- SrScGa (P4/nmm): r²SCAN lattice constant a 4.880 Å, lattice constant c 7.225 Å, density 3.905 g/cm³, mean distance to the nearest neighbour 2.949 Å, mean distance from Ga to its 4 nearest neighbours 2.810 Å
- Na3H2At (I4/mmm), +1% biaxial strain in the (001) plane: r²SCAN lattice constant a 4.629 Å, lattice constant c 12.02 Å, density 3.623 g/cm³, mean distance to the nearest neighbour 2.504 Å, shortest distance from At to its first shell of neighbours 3.273 Å, longest distance from At to its first shell of neighbours 3.273 Å
- Mo3S2SeTe3 (Cm, monoclinic), at 2 GPa: r2SCAN+D3(BJ) lattice constant a 13.16 Å, lattice constant b 3.356 Å, lattice constant c 10.56 Å, density 7.104 g/cm³, mean distance to the nearest neighbour 2.508 Å, shortest distance from Mo to its first shell of neighbours 2.385 Å
- CaCrMnP2 (I-4m2): GGA-PBEsol lattice constant a 3.824 Å, lattice constant c 10.06 Å, density 4.718 g/cm³, mean distance to the nearest neighbour 2.419 Å, shortest distance from Ca to its first shell of neighbours 2.992 Å, longest distance from Ca to its first shell of neighbours 3.159 Å
- HgSn2ZnTe4 (C2/m, monoclinic): r²SCAN lattice constant a 14.28 Å, lattice constant b 4.306 Å, lattice constant c 7.614 Å, density 7.324 g/cm³, mean distance to the nearest neighbour 2.975 Å, β of the conventional cell 100.9 °
- Hg2Cd2Se3Te (Pm, monoclinic), -0.75% biaxial strain in the (100) plane: r²SCAN lattice constant a 7.280 Å, lattice constant b 4.394 Å, lattice constant c 7.625 Å, density 6.744 g/cm³, mean distance to the nearest neighbour 2.676 Å, shortest distance from Se to its first shell of neighbours 2.632 Å
- Sc2Pt2Zn (C2/m): r²SCAN lattice constant a 6.974 Å, lattice constant b 7.679 Å, lattice constant c 4.227 Å, density 10.06 g/cm³, mean distance to the nearest neighbour 2.635 Å, mean distance from Pt to its 10 nearest neighbours 2.783 Å
- Ga2AlPAs2 (Imm2, orthorhombic): r²SCAN lattice constant a 3.961 Å, lattice constant b 3.962 Å, lattice constant c 16.79 Å, density 4.377 g/cm³, mean distance to the nearest neighbour 2.416 Å
- Nb3W2Mo (Amm2, orthorhombic): r²SCAN lattice constant a 4.543 Å, lattice constant b 4.573 Å, lattice constant c 9.650 Å, density 12.30 g/cm³, mean distance to the nearest neighbour 2.780 Å
- In6PAs2Sb3 (P3m1, trigonal): r²SCAN lattice constant a 4.455 Å, lattice constant c 21.87 Å, density 5.455 g/cm³, mean distance to the nearest neighbour 2.684 Å
- TiOs2Ge (Fm-3m, cubic): r²SCAN lattice constant a 6.084 Å, density 14.77 g/cm³, mean distance to the nearest neighbour 2.635 Å
- Ag2Ga2TeS3 (C2, monoclinic): r²SCAN lattice constant a 12.12 Å, lattice constant b 5.798 Å, lattice constant c 6.044 Å, density 5.104 g/cm³, mean distance to the nearest neighbour 2.399 Å, β of the conventional cell 117.5 °
- magnesium tetraphosphide (P2_1/c, monoclinic): r²SCAN lattice constant a 5.173 Å, lattice constant b 5.106 Å, lattice constant c 7.560 Å, density 2.494 g/cm³, mean distance to the nearest neighbour 2.270 Å, β of the conventional cell 98.75 ° [experiment: a = 5.144, b = 5.085, c = 7.526 Å (on the paper's own axes), density = 2.56 g/cm³ (CdP4 type, powder, directly measured density)]
- PtNi3Si2 (P4mm, tetragonal): r²SCAN lattice constant a 3.484 Å, lattice constant c 5.937 Å, density 9.849 g/cm³, mean distance to the nearest neighbour 2.274 Å
- Zr2NbCo2 (Immm, orthorhombic): r²SCAN lattice constant a 3.805 Å, lattice constant b 5.342 Å, lattice constant c 8.283 Å, density 7.756 g/cm³, mean distance to the nearest neighbour 2.555 Å, shortest distance from Co to its first shell of neighbours 2.386 Å
- K2Na2OSe (P4mm): HSE06 lattice constant a 4.372 Å, lattice constant c 7.099 Å, density 2.681 g/cm³, mean distance to the nearest neighbour 2.717 Å, mean distance from O to its 4 nearest neighbours 2.503 Å
- Ba3Ti2S6 (I4/mmm), +0.5% biaxial strain in the (001) plane: GGA-PBEsol lattice constant a 4.743 Å, lattice constant c 24.18 Å, density 4.275 g/cm³, mean distance to the nearest neighbour 2.558 Å, shortest distance from Ba to its first shell of neighbours 3.107 Å, longest distance from Ba to its first shell of neighbours 3.800 Å
- FrK2TaO4 (I-42m, tetragonal): HSE06 lattice constant a 6.528 Å, lattice constant c 8.434 Å, density 5.047 g/cm³, mean distance to the nearest neighbour 2.231 Å
- thortveitite-type cadmium pyrovanadate: r²SCAN lattice constant a 7.058 Å, lattice constant b 9.063 Å, lattice constant c 5.006 Å, density 4.669 g/cm³, mean distance to the nearest neighbour 1.808 Å, β of the conventional cell 102.9 ° [experiment: a = 7.088, b = 9.091, c = 4.963 Å (on the paper's own axes)]
- CuSi2P3 (Imm2, orthorhombic): r²SCAN lattice constant a 3.684 Å, lattice constant b 11.03 Å, lattice constant c 5.272 Å, density 3.297 g/cm³, mean distance to the nearest neighbour 2.235 Å
- PbHfO3 (R3m), at 10 GPa: HSE06 lattice constant a 5.734 Å, lattice constant c 7.060 Å, density 10.75 g/cm³, mean distance to the nearest neighbour 2.084 Å, change in volume -5.757 %
- InGaSSe2 (Cc, monoclinic), -1.5% biaxial strain in the (010) plane: r²SCAN lattice constant a 6.805 Å, lattice constant b 11.92 Å, lattice constant c 6.788 Å, density 4.801 g/cm³, mean distance to the nearest neighbour 2.342 Å, shortest distance from Ga to its first shell of neighbours 2.210 Å
- Sn3SSeTe (Cm, monoclinic): GGA-PBEsol lattice constant a 7.355 Å, lattice constant b 4.243 Å, lattice constant c 10.32 Å, density 6.135 g/cm³, mean distance to the nearest neighbour 2.943 Å, mean distance from Sn to its 3 nearest neighbours 2.921 Å
- AgCd2InS4 (I-42m, tetragonal), at 6 GPa: HSE06 lattice constant a 5.747 Å, lattice constant c 11.19 Å, density 5.172 g/cm³, mean distance to the nearest neighbour 2.445 Å, shortest distance from Ag to its first shell of neighbours 2.489 Å, longest distance from Ag to its first shell of neighbours 2.489 Å
- Fe3Al (Fm-3m): r²SCAN lattice constant a 5.788 Å, density 6.662 g/cm³, mean distance to the nearest neighbour 2.506 Å, shortest distance from Fe to its first shell of neighbours 2.506 Å, longest distance from Fe to its first shell of neighbours 2.506 Å [experiment: a = 5.78 Å (DO3, quoted for 25-35 at.% Al), density = 6.7 g/cm³]
- VCrIr3Mn3 (P-6m2, hexagonal), -1% uniaxial strain along [11-20]: GGA-PBEsol lattice constant a 5.246 Å, lattice constant c 4.125 Å, density 14.36 g/cm³, mean distance to the nearest neighbour 2.529 Å, shortest distance from Cr to its first shell of neighbours 2.515 Å, longest distance from Cr to its first shell of neighbours 2.624 Å
- GaBr2I (P-1, triclinic), at 4 GPa: HSE06+D3 lattice constant a 6.517 Å, lattice constant b 6.509 Å, lattice constant c 7.286 Å, density 5.109 g/cm³, mean distance to the nearest neighbour 2.346 Å, shortest distance from Ga to its first shell of neighbours 2.263 Å
- C5H3ClN2O2 (P1), at 6 GPa: r2SCAN+D3(BJ) lattice constant a 3.330 Å, lattice constant b 5.500 Å, lattice constant c 6.673 Å, density 2.219 g/cm³, mean distance to the nearest neighbour 1.221 Å, shortest distance from H to its first shell of neighbours 1.076 Å [experiment: C5H3ClN2O2 (P1): a = 3.76, b = 5.864, c = 7.019 Å (single crystal, 100 K, single-crystal X-ray diffraction, on the paper's own axes)]
- potassium aurate (Cmcm, orthorhombic), +0.75% biaxial strain in the (001) plane: r²SCAN lattice constant a 4.263 Å, lattice constant b 12.08 Å, lattice constant c 5.997 Å, density 5.764 g/cm³, mean distance to the nearest neighbour 2.177 Å, shortest distance from O to its first shell of neighbours 2.006 Å [experiment: unstrained KAuO2 (Pmmm): density = 7.06 g/cm³ (X-ray powder diffraction)]
- In5GaAsPSb4 (Cm): r²SCAN lattice constant a 19.36 Å, lattice constant b 4.456 Å, lattice constant c 8.938 Å, density 5.472 g/cm³, mean distance to the nearest neighbour 2.646 Å, β of the conventional cell 103.3 °
- Ba2NF (R-3m), at 6 GPa: r²SCAN lattice constant a 3.895 Å, lattice constant c 19.10 Å, density 6.108 g/cm³, mean distance to the nearest neighbour 2.725 Å, shortest distance from F to its first shell of neighbours 2.819 Å, longest distance from F to its first shell of neighbours 2.819 Å
- 3R-niobium disulfide, -1% biaxial strain in the (0001) plane: r2SCAN+D3(BJ) lattice constant a 3.299 Å, lattice constant c 18.23 Å, density 4.553 g/cm³, mean distance to the nearest neighbour 2.463 Å, shortest distance from Nb to its first shell of neighbours 2.462 Å, longest distance from Nb to its first shell of neighbours 2.466 Å [experiment: unstrained NbS2 (rhombohedral, R3m): a = 3.33, c = 17.891 Å, density = 4.4 g/cm³ (298 K)]